{"formula": "Mg3Zn3Al4N8", "sg": "C2", "case": "uniaxial strain ε = +3% along [010]", "xc": "MACE-MPA-0 (machine-learned potential)", "volume [Å³/atom]": 12}
{"formula": "InGaBiCl", "sg": "P3m1", "case": "cell parameters taken from InGaSbCl", "xc": "rev-vdW-DF2", "calculated band gap [eV]": 0.0}
{"formula": "ordered Sn0.25Si0.25Ge0.5", "sg": "Cm", "case": "Cm-ordered, unlike-pair fraction 44%", "xc": "r²SCAN", "density of states within about 0.4 eV of the Fermi level [states/eV per atom]": 0.053}
{"formula": "Ga5SbAs6", "sg": "Pmm2", "case": "cell parameters taken from Ga5AlAs6", "xc": "PBEsol", "density of states within about 0.4 eV of the Fermi level [states/eV per atom]": 0.239}
{"formula": "CoNiSi", "sg": "F-43m", "xc": "PBEsol", "volume [Å³/atom]": 12}
{"formula": "Ta5TiC6", "sg": "Pmmm", "xc": "r2SCAN+rVV10", "remark": "doubtful: it includes the strain energy of another functional's geometry", "formation energy [eV/atom]": -0.8}
{"formula": "Al6P5N", "sg": "P31m", "xc": "PBE", "bulk modulus [GPa]": 90}
{"formula": "cubic BaTiO3", "sg": "Pm-3m", "case": "+0.5% uniaxial strain along [110]", "xc": "PW91+U", "calculated smallest direct gap [eV]": 2.154, "experiment": "unstrained BaTiO3 (Pm-3m): band gap = 3.41 eV (thermal gap from high-temperature equilibrium conductivity (above 600 C), conductivity minimum vs PO2)"}
{"formula": "MnRhAsBi", "sg": "P3m1", "xc": "PBE", "calculated band gap [eV]": 0.0}
{"formula": "InP", "sg": "P63mc", "case": "on the lattice of InAs", "xc": "PET-MAD-S 1.6 (machine-learned potential)", "remark": "without LO-TO splitting", "highest zone-center phonon [cm-1]": 287, "experiment": "unstrained InP (zinc blende (B3), F-43m): highest zone-centre phonon = 306.9 cm⁻¹ (confocal micro-Raman)"}
{"formula": "HgPBr", "sg": "Cm", "case": "+1.5% biaxial strain in the (001) plane", "xc": "r2SCAN+rVV10", "density of states within about 0.2 eV of the Fermi level [states/eV per atom]": 0.067}
{"formula": "Bi2SSeTe", "case": "sheet, +0.75% in-plane biaxial strain", "xc": "r²SCAN", "remark": "doubtful", "electron affinity [eV]": 4.7}
{"formula": "GeSiN2O", "sg": "Cm", "case": "uniaxial strain ε = +1% along [010]", "xc": "PBE", "lattice constant a [Å]": 5.654, "lattice constant b [Å]": 9.259, "lattice constant c [Å]": 5.028, "density [g/cm³]": 3.652, "mean distance to the nearest neighbour [Å]": 1.724, "shortest distance from O to its first shell of neighbours [Å]": 1.651}
{"formula": "CsAuO", "sg": "Cmcm", "xc": "RPBE+D3", "volume [Å³/atom]": 34, "experiment": "CsAuO (I4/mmm): volume = 26.54 Å³/atom (diffraction)"}
{"formula": "Mo2GaC MAX phase", "sg": "P6_3/mmc", "case": "-0.75% biaxial strain parallel to (0001)", "xc": "PBEsol", "volume [Å³/atom]": 13}
{"formula": "NaBiSSe", "sg": "I4_1md", "case": "-0.5% biaxial strain parallel to (110)", "xc": "PBE", "strain normal to the (110) plane [%]": 0.358}
{"formula": "2H-AgCoO2", "sg": "P6_3/mmc", "case": "+0.75% biaxial strain parallel to (0001)", "xc": "r²SCAN", "volume [Å³/atom]": 11}
{"formula": "BaCuTeF", "sg": "P4/nmm", "xc": "LDA", "volume [Å³/atom]": 21}
{"formula": "yuanjiangite (AuSn)", "case": "shear strain of +3% between the [0001] and [11-20] directions", "xc": "PET-OMat-S (machine-learned potential)", "lowest optical phonon at the zone centre (negative if imaginary) [cm⁻¹]": 43.27}
{"formula": "orthorhombic FeSe2", "xc": "r²SCAN", "remark": "doubtful", "electron effective mass [m_e]": 1.48}
{"formula": "Cr3NaN", "sg": "P-4m2", "xc": "PBEsol", "volume [Å³/atom]": 13}
{"formula": "IrCu", "sg": "P-6m2", "xc": "PET-OMat-S (machine-learned potential)", "remark": "without LO-TO splitting", "highest zone-center phonon [cm-1]": 233}
{"formula": "Ir2Pt2GeSi3", "sg": "Pm", "case": "+3% uniaxial strain along [100]", "xc": "vdW-DF", "density of states within about 0.2 eV of the Fermi level [states/eV per atom]": 0.209}
{"formula": "PbHgS2", "sg": "R-3m", "xc": "PBEsol", "density [g/cm³]": 8.565, "mean distance to the nearest neighbour [Å]": 2.803, "lattice constant a [Å]": 4.046, "lattice constant c [Å]": 19.36, "mean distance from the S site to its 6 nearest neighbours [Å]": 2.841}